{"compound": "orthorhombic ordered Ga0.75Al0.25As", "space_group": "Pmm2", "method": "PBEsol", "unit-cell edge length a [angstrom]": 4.023, "cell parameter along the b axis [angstrom]": 8.045, "cell length c [angstrom]": 5.688}
{"compound": "B19 PtTi", "space_group": "Pmma", "system": "(001) surface plane, 4.8 Å thick layer", "method": "PBEsol", "calculated electronic band gap [eV]": 0.00}
{"compound": "Cs2AgAuO2", "space_group": "Fmmm", "method": "PBEsol", "bulk modulus B [GPa]": 25}
{"compound": "matlockite-type bismuth oxyiodide", "system": "freestanding sheet, 1L", "method": "PBE+D3(BJ)", "calculated electronic band gap [eV]": 1.60, "experiment": "BiOI (P4/nmm): band gap 1.78 eV (p-type)"}
{"compound": "orthorhombic tantalum pentoxide", "space_group": "Pmmn", "method": "revPBE", "calculated min. direct gap [eV]": 2.730, "experiment": "Ta2O5 (Amm2): band gap 4.0 eV (powder, diffuse reflectance)"}
{"compound": "lonsdaleite (carbon)", "space_group": "P6_3/mmc", "system": "(0001) surface plane, d_slab = 10.4 Å, hydrogen termination", "method": "PBEsol", "z_max − z_min of the non-H nuclei in the slab [angstrom]": 8.806, "smallest separation between two non-hydrogen atoms [angstrom]": 1.525}
{"compound": "trigonal Ge2Sb2Se5", "space_group": "P-3m1", "method": "LDA", "remark": "doubtful: the gap is so narrow that the bands may be inverted", "electron effective mass m* [m_e]": 0.14}
{"compound": "Sc5InN6", "space_group": "C2/m", "method": "PBE", "minimum interatomic distance [angstrom]": 2.212}
{"compound": "trigonal ordered Mg0.5Zn0.5O", "space_group": "P3m1", "system": "(11-20) surface plane, 9.8 Å thick layer", "method": "PBE0@PBE", "calculated min. direct gap [eV]": 4.627, "experiment": "Mg0.5Zn0.5O (alloy, P63mc): band gap 4.5 eV (film)"}
{"compound": "tetragonal CdSiBi2", "space_group": "I-42d", "system": "(110) surface plane, 11.5 Å thick layer", "method": "PBE", "remark": "doubtful: it includes the strain energy of another functional's geometry", "E_surf [J m⁻²]": 0.34}
{"compound": "magnesium oxide", "system": "(110) surface plane, 9.0 Å thick layer", "method": "MS2", "remark": "doubtful: it includes the strain energy of another functional's geometry", "E_surf [J m⁻²]": 2.39, "experiment": "MgO (Fm-3m): mean surface energy 1 J/m² (298 K, in vacuum or inert gas)"}
{"compound": "monoclinic SnSi5Ge5C", "space_group": "Pm", "system": "neutral C-on-Ge antisite defect (C_Ge) (site 1 of 5), 24-atom host supercell", "method": "PBE", "mean density of states in a window of roughly ±0.4 eV centred on EF [states/eV per atom]": 0.175}
{"compound": "tetragonal Zr2HfN3", "space_group": "I4/mmm", "method": "PBE", "unit-cell edge length a [angstrom]": 3.235, "cell length c [angstrom]": 13.74}
{"compound": "beta-gallium oxide", "system": "Ge incorporated on the Ga sublattice (Ge_Ga) (4-fold site), doped with 12.5% germanium", "method": "PBE", "calculated maximum bandgap in the neighbourhood of the Fermi energy [eV]": 1.524, "calculated occupied-unoccupied gap [eV]": 0.000, "experiment": "undoped Ga2O3 (C2/m): band gap 4.8 eV"}
{"compound": "monoclinic ordered PdTe0.5Se1.5", "space_group": "P2_1", "method": "PBE", "reciprocal of the direction-averaged inverse hole effective mass [m_e]": 1.019, "Voigt–Reuss–Hill shear modulus [GPa]": 13.30, "Young's modulus E in the Hill approximation [GPa]": 32.67, "Poisson's ratio from the Hill-averaged bulk and shear moduli": 0.228, "longitudinal acoustic velocity (polycrystalline average) [km/s]": 2.472}
{"compound": "rhombohedral VZrC2", "space_group": "R-3m", "system": "(10-10) surface plane, 4.5 Å thick layer", "method": "r²SCAN", "remark": "doubtful: it includes the strain energy of another functional's geometry", "E_surf [J m⁻²]": 3.57}
{"compound": "SnSi3", "space_group": "R3m", "method": "PBEsol", "calculated occupied-unoccupied gap [eV]": 0.000}
{"compound": "tetragonal GaInCu2Te4", "space_group": "I-4", "system": "neutral In self-interstitial (In_i), 32-atom host supercell", "method": "PBEsol", "largest atomic shift in the host crystal [angstrom]": 2.661}
{"compound": "B2 potassium chloride", "space_group": "Pm-3m", "method": "r²SCAN", "remark": "doubtful: it includes the strain energy of another functional's geometry", "ΔEf [eV/atom]": -2.17, "experiment": "KCl (Fm-3m): formation enthalpy -436.75 kJ/mol (298.15 K)"}
{"compound": "tetragonal rutile vanadium dioxide", "method": "PBE", "ΔEf [eV/atom]": -2.29, "experiment": "formation enthalpy -713 kJ/mol, or -2.46 eV/atom (tetragonal)"}
{"compound": "tetragonal AlPd4RuI2", "space_group": "I4/mmm", "system": "freestanding sheet, 1L", "method": "PBE+D3(BJ)", "WF [eV]": 4.71}
{"compound": "orthorhombic GaAu", "space_group": "Pnma", "method": "PBE", "unit-cell edge length a [angstrom]": 6.171, "cell parameter along the b axis [angstrom]": 3.712, "cell length c [angstrom]": 6.441, "density [g/cm^3]": 12.01, "mean nearest-neighbour (NN) spacing [angstrom]": 2.640, "minimum interatomic distance [angstrom]": 2.640, "experiment": "a = 6.267, b = 3.421, c = 6.397 Å (diffraction, on the paper's own axes)"}
{"compound": "ordered Sn0.5Ge0.5Se2", "system": "freestanding sheet", "method": "PBEsol", "unit-cell edge length a [angstrom]": 3.688, "cell parameter along the b axis [angstrom]": 6.394, "mean nearest-neighbour (NN) spacing [angstrom]": 2.590, "thickness between the outermost atoms [angstrom]": 3.121, "average distance between Se and its 3 nearest neighbours [angstrom]": 2.631}
{"compound": "4H-tin disulfide", "system": "freestanding sheet, 3-layer-thick film", "method": "HSE06", "ionization potential (IP) [eV]": 7.24, "experiment": "SnS2 (P-3m1): ionisation energy 6.44 eV (single crystal, 300 K, slight surface contamination, possible band bending, XPS)"}